{"formula": "InB3N3P", "sg": "Pmm2", "xc": "r²SCAN+D3(BJ)", "mean electron effective mass [electron masses]": 0.57}
{"formula": "Al₃BSb₄", "sg": "P4̄3m", "xc": "GGA-PBE", "volume [Å³ per atom]": 26.9}
{"formula": "vacancy-ordered double perovskite cesium tin(IV) chloride", "xc": "GGA-PBE", "volume [Å³ per atom]": 34.1, "observed": "volume = 30.78 Å³/atom (diffraction)"}
{"formula": "TiVSi", "sg": "F4̄3m", "xc": "GGA-PBEsol", "formation energy [eV per atom]": 0.44}
{"formula": "BaIr2B2", "sg": "I4/mmm", "case": "on the lattice of BaIr2P2", "xc": "GGA-PBEsol", "resistivity times mean free path, ρλ (along c) [10⁻¹⁶ Ω m²]": 37.96}
{"formula": "Nb2Cr2CN", "sg": "P4mm", "case": "-2.25% biaxial strain in the (001) plane, other dimensions held", "xc": "PET-OMAD-S (machine-learned potential)", "energy relative to the unstrained cell [meV/atom]": 25.58, "mean in-plane stress, positive in tension [GPa]": -17.52}
{"formula": "AuPdAl₂", "sg": "Fm3̄m", "case": "in the unit cell of Li₂PdAu", "xc": "r²SCAN+rVV10", "remark": "doubtful", "mean Fermi velocity [10⁵ m/s]": 13.38}
{"formula": "AlAsO4", "sg": "P3121", "case": "+1% biaxial strain in the (0001) plane", "xc": "HSE03", "calculated smallest direct gap [eV]": 5.458}
{"formula": "PtIn₆Ge₂O₉", "sg": "Fm3̄m", "xc": "GGA-PBEsol", "calculated smallest direct gap [eV]": 1.531}
{"formula": "In₆P₅As", "sg": "C222", "xc": "HSE06@PBE", "calculated band gap [eV]": 0.86}
{"formula": "TaMo5", "sg": "P2/m", "xc": "PW91", "volume [Å³ per atom]": 16.2}
{"formula": "Sn₂Pd₄Au₃", "sg": "P3̄m1", "xc": "GGA-PBEsol", "volume [Å³ per atom]": 19.7}
{"formula": "Sc₂YLaO₆", "sg": "P4/mmm", "xc": "SevenNet-0 (machine-learned potential)", "remark": "without LO-TO splitting", "highest zone-center phonon frequency [cm⁻¹]": 767}
{"formula": "ScInO3", "sg": "R3c", "case": "+0.75% biaxial strain in the (10-10) plane", "xc": "PET-OMAD-S+D3(BJ) (machine-learned potential)", "volume [Å³ per atom]": 12.0}
{"formula": "ordered GaP₀.₅As₀.₅", "sg": "P2₁3", "xc": "GGA-PBE", "formation energy [eV per atom]": -0.22}
{"formula": "GaSbBr₆", "case": "nanosheet, ε_biax = +1.5% in plane", "xc": "GGA-PBE", "ionization potential [eV]": 6.76}
{"formula": "ordered Mg₀.₂₅Cd₀.₇₅Se", "sg": "Amm2", "case": "uniaxial [100] strain of -3%", "xc": "revPBE", "calculated band gap [eV]": 0.85}
{"formula": "Mg₃PSb", "sg": "P3m1", "xc": "GGA-PBEsol", "remark": "doubtful", "hole mass (harmonic mean over directions) [m_e]": 0.249}
{"formula": "Zn₂PBr", "case": "nanosheet", "xc": "GGA-PBEsol", "remark": "doubtful", "ionization potential [eV]": 4.28}
{"formula": "Sn₂HfO₆", "sg": "P3̄m1", "xc": "GGA-PBE", "remark": "doubtful", "lattice constant c [Å]": 9.156}
{"formula": "Co6ZrSnGe5", "sg": "P-6m2", "xc": "PET-OMat-S (machine-learned potential)", "volume [Å³ per atom]": 13.8}
{"formula": "Ga₃ScCu₄O₈", "sg": "P3̄m1", "xc": "DFT-LDA", "remark": "doubtful", "hole mass (harmonic mean over directions) [m_e]": 1.685}
{"formula": "H", "sg": "Cmmm", "case": "+2.25% shear strain between [010] and [100]", "xc": "HSE06@PBE", "calculated smallest direct gap [eV]": 10.35, "observed": "unstrained H2 (P63/mmc): band gap = 14.5 eV (vacuum-ultraviolet absorption)"}
{"formula": "GeSi₂", "sg": "C2/m", "case": "uniaxial [100] strain of -1.5%", "xc": "GGA-PBE", "remark": "doubtful", "mean electron effective mass [electron masses]": 0.29}
{"formula": "B2 ScMg", "sg": "Pm3̄m", "case": "uniaxial [110] strain of -1.6%", "xc": "GGA-PBEsol", "density of states within about 0.2 eV of the Fermi level [states/eV per atom]": 1.233, "mean Fermi velocity [10⁵ m/s]": 3.089, "energy relative to the unstrained cell [meV/atom]": 1.303, "uniaxial stress, positive in tension [GPa]": -1.076}
{"formula": "ordered Ge₀.₂₅Si₀.₇₅O₂", "sg": "C2", "xc": "r2SCAN meta-GGA", "shortest distance from O to its first shell of neighbours [Å]": 1.611, "longest distance from O to its first shell of neighbours [Å]": 1.739}
{"formula": "TiVCSi", "sg": "R3m", "case": "at 6 GPa", "xc": "GGA-PBE", "lattice constant a [Å]": 2.940, "lattice constant c [Å]": 19.14, "density [g/cm³]": 4.828, "mean distance to the nearest neighbour [Å]": 2.180, "mean distance from the V site to its 3 nearest neighbours [Å]": 2.019}
{"formula": "Ga₆BSi₂", "sg": "P6̄2m", "xc": "GGA-PBE", "remark": "doubtful", "density of states within about 0.2 eV of the Fermi level [states/eV per atom]": 0.353}
{"formula": "ZnCr₂O₄ (zinc chromite)", "sg": "Fd3̄m", "case": "ε_biax = -2.4% in the (001) plane", "xc": "LDA+U", "remark": "not the ground state; doubtful: it includes the strain energy of another functional's geometry", "energy relative to the unstrained cell [meV/atom]": 8.114}
{"formula": "TaNbAsP", "sg": "Imm2", "case": "+0.8% biaxial strain in the (001) plane", "xc": "PET-OMAD-S (machine-learned potential)", "volume [Å³ per atom]": 16.5}
{"formula": "Cu3Au-type La3In", "sg": "Pm-3m", "xc": "PBE+D3(BJ)", "density of states within about 0.2 eV of the Fermi level [states/eV per atom]": 1.325, "shear modulus (Hill average) [GPa]": 21.11, "Young's modulus (Hill average) [GPa]": 54.19, "elastic constant C11 [GPa]": 61.68, "elastic constant C12 [GPa]": 31.80, "elastic constant C44 [GPa]": 26.61}
{"formula": "MoWAl2N4", "sg": "P3m1", "case": "+1.5% uniaxial strain along [0001], other dimensions held", "xc": "GGA-PBEsol", "mean distance to the nearest neighbour [Å]": 1.913, "shortest distance from Al to its first shell of neighbours [Å]": 1.848, "longest distance from Al to its first shell of neighbours [Å]": 1.912}